{"compound": "Fe2Co3Ni3", "space_group": "No. 115", "method": "PET-OMat-S (machine-learned potential)", "remark": "without LO-TO splitting", "top zone-centre optical mode [cm^-1]": 275}
{"compound": "ordered TaSi0.75Ge0.25", "space_group": "No. 47", "method": "PBEsol", "remark": "without LO-TO splitting", "top zone-centre optical mode [cm^-1]": 404}
{"compound": "InGaAl2P4", "space_group": "No. 156", "system": "-1.5% equibiaxial strain in (0001)", "method": "PET-OMat-S (machine-learned potential)", "remark": "without LO-TO splitting", "top zone-centre optical mode [cm^-1]": 440}
{"compound": "Al2Cu", "space_group": "No. 164", "system": "ε_[1-100] = +1.5%, uniaxial", "method": "PET-MAD-S 1.6 (machine-learned potential)", "remark": "without LO-TO splitting", "top zone-centre optical mode [cm^-1]": 350}
{"compound": "LaYAl2O6", "space_group": "No. 123", "method": "MACE-MPA-0+D3(BJ) (machine-learned potential)", "remark": "without LO-TO splitting", "top zone-centre optical mode [cm^-1]": 765}
{"compound": "ZrPtSi", "space_group": "No. 216", "method": "PET-MAD-S 1.6+D3(BJ) (machine-learned potential)", "remark": "without LO-TO splitting", "top zone-centre optical mode [cm^-1]": 280}
{"compound": "Ga2Al3BN6", "space_group": "No. 8", "method": "SevenNet-0 (machine-learned potential)", "remark": "without LO-TO splitting", "top zone-centre optical mode [cm^-1]": 865}
{"compound": "WSSe", "system": "sheet, -0.75% biaxial strain in its plane", "method": "PBE", "remark": "without LO-TO splitting", "top zone-centre optical mode [cm^-1]": 406}
{"compound": "V2WHf2C5", "space_group": "R-3m", "method": "MACE-MPA-0 (machine-learned potential)", "remark": "without LO-TO splitting", "top zone-centre optical mode [cm^-1]": 643}
{"compound": "Li4Cl3Br", "space_group": "Cmmm", "system": "-3% uniaxial strain along [100], other dimensions held", "method": "PBE", "remark": "without LO-TO splitting", "top zone-centre optical mode [cm^-1]": 407}
{"compound": "TiAl3", "space_group": "P4/mmm", "method": "PBEsol", "remark": "without LO-TO splitting", "top zone-centre optical mode [cm^-1]": 290}
{"compound": "BiCu3S3", "space_group": "R-3", "method": "MACE-MPA-0 (machine-learned potential)", "remark": "without LO-TO splitting", "top zone-centre optical mode [cm^-1]": 258, "experimental value": "BiCu3S3 (P212121): highest zone-centre phonon = 331 cm⁻¹ (film, Raman)"}
{"compound": "beta-InSe", "space_group": "No. 194", "method": "LDA", "remark": "without LO-TO splitting", "top zone-centre optical mode [cm^-1]": 229, "experimental value": "highest zone-centre phonon = 227 cm⁻¹ (micro-Raman at room temperature)"}
{"compound": "WP", "space_group": "No. 187", "method": "PBE", "remark": "without LO-TO splitting", "top zone-centre optical mode [cm^-1]": 392}
{"compound": "Pb2Pd3Ga", "space_group": "No. 166", "method": "PET-MAD-S 1.6 (machine-learned potential)", "remark": "without LO-TO splitting", "top zone-centre optical mode [cm^-1]": 216}
{"compound": "ordered Ga0.5Al0.5As", "space_group": "No. 156", "system": "-2% equibiaxial strain in (0001)", "method": "GFN1-xTB (tight binding)", "remark": "without LO-TO splitting", "top zone-centre optical mode [cm^-1]": 345}
{"compound": "Ti3Nb2Cu5", "space_group": "No. 156", "method": "PET-OMat-S (machine-learned potential)", "remark": "without LO-TO splitting", "top zone-centre optical mode [cm^-1]": 251}
{"compound": "rock-salt PbSe", "space_group": "Fm-3m", "method": "PBE", "remark": "without LO-TO splitting", "top zone-centre optical mode [cm^-1]": 27, "experimental value": "zone-centre TO phonon = 44 cm⁻¹ (NaCl type, 77 K)"}
{"compound": "ordered Cd0.2Zn0.8S", "space_group": "No. 119", "method": "MACE-MPA-0 (machine-learned potential)", "remark": "without LO-TO splitting", "top zone-centre optical mode [cm^-1]": 308}
{"compound": "NbSSe", "system": "2D sheet", "method": "PBE", "remark": "without LO-TO splitting", "top zone-centre optical mode [cm^-1]": 361}
{"compound": "InSb", "method": "PBEsol+D3(BJ)", "remark": "without LO-TO splitting", "top zone-centre optical mode [cm^-1]": 182, "experimental value": "highest zone-centre phonon = 180 cm⁻¹ (zinc blende, Raman spectroscopy)"}
{"compound": "TiW", "space_group": "No. 65", "system": "+3% equibiaxial strain in (010)", "method": "EAM (force field)", "remark": "without LO-TO splitting", "top zone-centre optical mode [cm^-1]": 251}
{"compound": "Ti2VWSi8", "space_group": "No. 21", "method": "PET-MAD-S 1.6 (machine-learned potential)", "remark": "without LO-TO splitting", "top zone-centre optical mode [cm^-1]": 450}
{"compound": "Ag2PbSbI", "space_group": "No. 156", "method": "rev-vdW-DF2", "remark": "without LO-TO splitting", "top zone-centre optical mode [cm^-1]": 157}